1. Ta3NbMo2 (P4/mmm), (110) surface, 6.8 Å film: vdW-DF-cx calculated VBM–CBM gap 0.00 eV
2. BeCd3Te4(100) surface (I-42m), d_slab = 6.3 Å: HSE06 calculated VBM–CBM gap 1.19 eV
3. LaPdNiSb2 (P4/nmm), (100) surface, 9.1 Å film: HSE06 calculated VBM–CBM gap 0.00 eV
4. Cu2PrSn2(100) surface (P4/nmm), d_slab = 6.6 Å: PBEsol calculated VBM–CBM gap 0.00 eV
5. rock-salt SrO (Fm-3m): TASK calculated VBM–CBM gap 4.90 eV; vs experiment: band gap 6.0 eV (NaCl type, approximate)
6. V4Cr5 (I4/mmm), (100) surface, 8.6 Å film: HSEsol calculated VBM–CBM gap 0.00 eV
7. ordered In0.4Al0.6P0.6As0.4(010) surface (Imm2), d_slab = 8.1 Å: HSE06 calculated VBM–CBM gap 1.57 eV
8. ScTe2(100) surface (Immm), d_slab = 11.7 Å: HSE06 calculated VBM–CBM gap 0.00 eV
9. Fe4NiPd2Pt2, (100)-oriented slab, with a thickness of about 11 Å, orientation given in the ordered crystal's own axes: r2SCAN calculated VBM–CBM gap 0.00 eV
10. ordered BiSbS1.5Te1.5 (Pm), 2D slab, 2 monolayers: TASK calculated VBM–CBM gap 1.18 eV
11. BCuSTe (I2_12_12_1): r2SCAN calculated VBM–CBM gap 1.13 eV
12. arsenopyrite-type AsFeSe: mBJ calculated VBM–CBM gap 0.71 eV; vs experiment: band gap 0.6 eV (arsenopyrite type, ceramic, thermal gap, from resistivity at 600-900 K, resistivity vs temperature)
13. La2Rh, (11-20)-oriented slab, around 8 angstroms thick, outermost lanthanum swapped out for yttrium: HSE06 calculated VBM–CBM gap 0.00 eV
14. AlNaSi (P4/nmm): WC calculated VBM–CBM gap 0.00 eV; vs experiment: band gap 0 eV (a metal, no gap)
15. GePtYb(001) surface (Pnma), d_slab = 11.2 Å: r2SCAN calculated VBM–CBM gap 0.00 eV; vs experiment: bulk GePtYb (Pnma): band gap 0 eV (a metal, no gap)
16. AgPt5 (Cmmm): r2SCAN calculated VBM–CBM gap 0.00 eV
17. Bi3Pd2Sr2(100) surface (C2/m), d_slab = 15.9 Å: WC calculated VBM–CBM gap 0.00 eV
18. In2O5Sn(001) surface (Cmcm), d_slab = 10.5 Å: HSE12 calculated VBM–CBM gap 3.53 eV
19. Al4As4SeZn(11-20) surface (R3m), d_slab = 4.0 Å: sX-LDA calculated VBM–CBM gap 2.37 eV
20. In3BiSe (P21/m): HSE06 calculated VBM–CBM gap 0.00 eV
21. Ba2CuLiP2(11-20) surface (P-6m2), d_slab = 8.6 Å: HISS calculated VBM–CBM gap 1.65 eV
22. CuMgNi5Sc5 (Cm): HSEsol calculated VBM–CBM gap 0.00 eV
23. BaGe2PdSi(100) surface (I4mm), d_slab = 9.0 Å: HSE06 calculated VBM–CBM gap 0.00 eV
24. ordered CdSe0.2S0.4Te0.4 (Cm): HSE06 calculated VBM–CBM gap 1.12 eV